DFT results

Within PBE+D3(BJ), rhombohedral Pt3SSe5 [R3] (-3% isotropic strain within the (0001) plane) is found to have a volume of 19 Å3/atom.

cubic TlNaTiF6 [F-43m] was studied in PBE, where its volume equals 17 Å3/atom.

Within PET-OMat-S (machine-learned potential), cubic CaNi2 [Fd-3m] (at the lattice parameters of CaPd2) is found to have a B0 of 16 GPa.

tetragonal PbSiGe2 [P-4m2] was studied in PBEsol, where its volume equals 26 Å3/atom.

Within SevenNet-l3i5 (machine-learned potential), orthorhombic ZnMnTe2 [Pmmm] (+0.75% isotropic strain within the (010) plane) is found to have a volume of 24 Å3/atom.

Within PBEsol, rhombohedral ScSbSe3 [R3m] is found to have a volume of 25 Å3/atom.

Within MACE-MPA-0 (machine-learned potential), orthorhombic Eu2MgO3 [Immm] (-2.4% isotropic strain within the (010) plane) is found to have a volume of 14 Å3/atom.

Within PBEsol, AlYO3 [P3m1] is found to have a harmonic mean of the directional hole effective masses of 1.267 m0, a VRH shear modulus G of 34.31 GPa, a VRH-averaged elastic modulus E of 92.50 GPa, a single-crystal elastic constant C11 of 267.2 GPa and a single-crystal elastic constant C12 of 133.9 GPa.

Within PBE, NdS [Fm-3m] is found to have a magnetic moment of 1.8 Bohr magnetons per atom.

LaYIn2O6 [P3m1] (at 9 GPa) was studied in PBEsol, where its calculated band gap Eg equals 1.7 eV.

Within HSE06, orthorhombic Al2SnO5 [Pnma] is found to have a calculated direct gap Eg,dir of 4.403 eV.

Ba2CuTlO5 (Tl-1201) was studied in PBE (remark: doubtful), where its electronic DOS in a window of about ±0.2 eV centered on the Fermi energy equals 0.657 states/eV per atom.

Within SevenNet-l3i5+D3(BJ) (machine-learned potential), monoclinic MgSn3O4 [Cm] (remark: doubtful: it relaxed to a cell whose proportions differ from the given one's by over 8%) is found to have a volume of 15 Å3/atom.

Within optB88-vdW, rhombohedral ordered LiTa0.5Nb0.5O3 [R3] (-3% uniaxial strain parallel to [0001]) is found to have an elastic strain energy of 6.173 meV/atom and a σ (uniaxial, tension positive) of -6.071 GPa.

half-Heusler LiMgAs (uniaxial [001] strain of +1.5%, laterally clamped) was studied in PBE, where its mean nearest-neighbour distance equals 2.700 Å, its minimum first-shell distance around Li equals 2.700 Å and its maximum distance from Li to its first-shell neighbors equals 2.700 Å.

Within r2SCAN, monoclinic AgPdNi2Si4 [Pm] is found to have an electronic DOS in a window of about ±0.2 eV centered on the Fermi energy of 0.315 states/eV per atom.

In experiments on Rb2GeS3 (C2/m), the volume is 30.40 Å³/atom (296 K, diffraction). Within PBEsol, monoclinic Rb2GeS3 [C2/m] is found to have a volume of 30 Å3/atom.

tetragonal ScAg2 [I4/mmm] (+1.5% uniaxial strain parallel to [110]) was studied in PET-OMat-S (machine-learned potential) (remark: without LO-TO splitting), where its top zone-centre optical mode equals 203 cm⁻¹.

monoclinic RbH2PO3Te [Cm] (at the lattice parameters of KH2PO3Te) was studied in PBEsol, where its me* equals 0.60 m0.

In experiments on Mg0.25Zn0.75S (alloy, P63mc), the band gap is 3.95 eV (film, 300 K, optical transmission). Within GLLB-SC, trigonal ordered Mg0.25Zn0.75S [P3m1] is found to have a calculated band gap Eg of 4.0 eV.

monoclinic Ga4Al2PAs5 [Cm] (+3% isotropic strain within the (100) plane) was studied in PBEsol, where its maximum distance from Al to its first-shell neighbors equals 2.503 Å and its strain along the (100) plane normal equals -1.390 %.

Within PBE, rhombohedral AgAlSSe [R3m] (+3% isotropic strain within the (0001) plane) (remark: without LO-TO splitting) is found to have a top zone-centre optical mode of 493 cm⁻¹.

VTaO4 [I41md] was studied in r2SCAN, where its volume equals 11 Å3/atom.

WMoO6 [Pm] (+3% biaxial strain in the (001) plane) was studied in PBE0@PBE, where its calculated band gap Eg equals 4.2 eV.

orthorhombic perovskite ScAlO3 (+1.2% isotropic strain within the (001) plane) was studied in PBE, where its maximum distance from Al to its first-shell neighbors equals 1.960 Å and its strain along the (001) plane normal equals -0.794 %.

orthorhombic In6P5As [Pmm2] was studied in PBE, where its volume equals 27 Å3/atom.

Within EAM (force field), monoclinic PtPdAu2 [P2/m] is found to have a VRH shear modulus G of 37.10 GPa, a VRH-averaged elastic modulus E of 104.5 GPa, a Poisson's ratio (Voigt–Reuss–Hill average) of 0.408, a longitudinal sound speed in the polycrystalline material of 3.620 km/s, a transverse acoustic velocity vT in polycrystalline form of 1.426 km/s and a Debye temperature from elastic constants of 191.6 K.

Within SevenNet-0 (machine-learned potential), hexagonal Ta5NbN6 [P-6] is found to have a volume of 12 Å3/atom.

hexagonal Mo3Ru3Ge2Si [P-6] was studied in PET-OMat-S (machine-learned potential), where its volume equals 15 Å3/atom.

Pt2SnTe6 [P-3m1] was studied in r2SCAN+D3(BJ), where its electronic DOS in a window of about ±0.2 eV centered on the Fermi energy equals 0.444 states/eV per atom.

Within PBE+D3(BJ), monoclinic ordered Ge0.75Si0.25O2 [C2/m] is found to have a calculated band gap Eg of 2.0 eV.

Within vdW-DF-cx, hexagonal NbFe6Si6 [P6/mmm] is found to have an electronic DOS in a window of about ±0.4 eV centered on the Fermi energy of 0.855 states/eV per atom, a spin polarization around the Fermi energy of -45.66 % and a largest single-site spin moment (m_max) of 1.156 μ_B.